First-principles data

Crystal, Symmetry, Case, Theory, Remark, Result, expt.
TaW3Si8, "P4/mmm, tetragonal", "molybdenum-on-tungsten substitution (MoW) (site 2 of 2), on 1 of 6 sublattice sites", optB88-vdW, doubtful: it includes the strain energy of another functional's geometry, ΔE_sub -0.36 eV, -
Sr3SnHfTiO9, Amm2, -, MACE-MPA-0+D3(BJ) (machine-learned potential), doubtful: the cell and its end members may not have kept one structure, mixing energy relative to Sr3SnTi2O9 and Sr3SnHf2O9 in the Cmmm structure 2.286 meV atom⁻¹, -
ordered Ga0.2Al0.8P, "Cm, monoclinic", "silicon-on-phosphorus substitution (SiP) (site 3 of 5), on 1 of 15 sublattice sites", DFT (r2SCAN), doubtful: it includes the strain energy of another functional's geometry, ΔE_sub 2.78 eV, -
Al6AsP2Sb3, "P31m, trigonal", -, DFT (r2SCAN), -, compression modulus 67 GPa, -
WMoCuAl5, "P4/mmm, tetragonal", "tin-on-aluminum substitution (SnAl) (next to 8 Al and 4 W), on 1 of 20 sublattice sites", DFT (PBE), -, DOS near E_F (about ±0.4 eV) 0.212 states/eV per atom, -
Al6C3N2, "R-3m, rhombohedral", "silicon-on-nitrogen substitution (SiN), on 1 of 6 sublattice sites", DFT (PBEsol), "doubtful: the moment doesn't fit the electron count, so bands are partly filled on this k-mesh", calculated width of the largest electronic gap close to E_F 0.423 eV; calculated highest occupied to lowest unoccupied eigenvalue gap 0.000 eV, -
Ga7P5As2, "Cm, monoclinic", -, DFT (PBE), -, cell parameter a 6.825 Å; lattice parameter b 3.940 Å; c-axis lattice parameter 22.65 Å, -
tetragonal NaTaO3, -, -, DFT (PBE), doubtful: it includes the strain energy of another functional's geometry, formation energy from the elements -2.62 eV atom⁻¹, "NaTaO3 (orthorhombic perovskite, Pnma): formation enthalpy -1378 kJ/mol (powder, 298 K, oxide melt solution calorimetry with thermochemical cycle)"
Sn5PbS4Se2, "Amm2, orthorhombic", -, r2SCAN+rVV10, doubtful: the cell and its end members may not have kept one structure, mixing energy relative to Pb3S2Se and Sn3S2Se in the I4/mmm structure -1.016 meV atom⁻¹, -
CaMg4Y, "F-43m, cubic", "cadmium-on-magnesium substitution (CdMg), on 1 of 16 sublattice sites", DFT (PBEsol), -, ΔE_sub -0.52 eV, -
Ta2Nb3CN4, I4/mmm, "(110) surface, 6.6 Å film", DFT (PBEsol), -, surface energy 1.68 J/m2, -
Mg5ZnO6, "C2/m, monoclinic", "(100) surface plane, 4.5 Å thick layer", PW91, -, calculated lowest direct band-gap energy E_dir 0.555 eV, -
ordered Mg0.375Zn0.625O, "Cm, monoclinic", "silver-on-zinc substitution (AgZn) (site 4 of 4), on 1 of 10 sublattice sites", DFT-LDA, doubtful: it includes the strain energy of another functional's geometry, ΔE_sub 4.13 eV, -
HfNb2CN2, "P-3m1, trigonal", "zirconium-on-niobium substitution (ZrNb), 12.5% Zr substitution", DFT (PBEsol), -, cell parameter a 3.157 Å; c-axis lattice parameter 7.724 Å; average bond length at the dopant site (6 nearest neighbors) 2.262 Å; per-atom volume change ΔV/V_0 1.097 %, -
TiMoN, "Imma, orthorhombic", "(100) surface plane, 8.3 Å thick layer", optB88-vdW, doubtful: it includes the strain energy of another functional's geometry, surface energy 2.17 J/m2, -
cubic TiC, -, -, DFT-LDA, -, mean atomic volume 9.6 Å3/atom, volume 10.13 Å³/atom (diffraction)
Fe6GaBi, "P-6m2, hexagonal", -, DFT (PBEsol), -, DOS near E_F (about ±0.4 eV) 0.783 states/eV per atom; spin polarisation near the Fermi level -18.04 %; largest atomic spin magnetic moment 2.275 Bohr magnetons, -
AuNiSn, "I4/mmm, tetragonal", "(001) surface plane, 12.5 Å thick layer", DFT-LDA, -, work function 4.62 eV, -
tetragonal BaFe2As2, I4/mmm, "(100) surface, 11.7 Å film", RPBE, doubtful, DOS near E_F (about ±0.2 eV) 1.097 states/eV per atom, -
AlIn3Sb2Bi2, Fmm2, -, PBE+D3(BJ), -, mean atomic volume 27.8 Å3/atom, -
NiCuSi, "F-43m, cubic", "(110) surface plane, 7.6 Å thick layer", DFT (PBEsol), -, surface energy 1.62 J/m2, -
BaTl2, "P63/mmc, hexagonal", "(10-11) surface plane, 8.0 Å thick layer", PW91, -, DOS near E_F (about ±0.2 eV) 0.757 states/eV per atom, -
IrPdGe, "P4/nmm, tetragonal", "bismuth-on-germanium substitution (BiGe), on 1 of 8 sublattice sites", optB88-vdW, -, DOS near E_F (about ±0.4 eV) 0.672 states/eV per atom, -
WTiS2Te2, "P-6m2, hexagonal", "neutral antisite sulfur on the tungsten sublattice (SW), supercell size: 24 atoms, reference: pure elements", PBE+D3(BJ), -, formation enthalpy 1.51 eV, -
cubic ZnSe, -, -, PET-OMat-S (machine-learned potential), -, mean atomic volume 23.6 Å3/atom, volume 22.55 Å³/atom (diffraction)
NbMo3As4, "Pm, monoclinic", "neutral antisite arsenic on the molybdenum sublattice (AsMo) (site 2 of 3), (001) biaxial strain ε = -1% (indexed on the ordered crystal's axes), 32 atoms per cell, elemental reference states", SevenNet-0 (machine-learned potential), -, formation enthalpy 1.50 eV, -
AuCuFe2Bi2, -, "(001)-oriented slab, with a thickness of about 8 Å", DFT (PBEsol), -, net magnetic moment μ 0.89 μ_B/atom, -
orthorhombic SiSe2, "Ibam, orthorhombic", "aluminum-on-silicon substitution (AlSi), 8.33% Al doping, +1% biaxial strain in the (100) plane", rev-vdW-DF2, "doubtful: the moment doesn't fit the electron count, so bands are partly filled on this k-mesh", total magnetization of the cell 0.766 Bohr magnetons; largest atomic spin magnetic moment 0.058 Bohr magnetons, -
tetragonal Fe2As, -, "(100) surface plane, 7.3 Å thick layer", DFT (PBE), -, DOS near E_F (about ±0.2 eV) 0.979 states/eV per atom; spin polarisation near the Fermi level -56.14 %; largest atomic spin magnetic moment 2.514 Bohr magnetons, -
ordered Ge0.5Si0.5O2, "C2221, orthorhombic", "neutral oxygen interstitial (O_i), 24-atom supercell", HSE06@PBE, -, calculated width of the largest electronic gap close to E_F 5.562 eV; calculated highest occupied to lowest unoccupied eigenvalue gap 5.562 eV, -
SiGe, Imm2, "(110) surface, 6.9 Å film, hydrogen-capped", DFT (r2SCAN), -, ionisation energy 4.73 eV, -
Ga3P2As, "P3m1, trigonal", "(11-20) surface plane, 7.8 Å thick layer", HSE06@PBE, -, CBM depth below vacuum 3.86 eV, -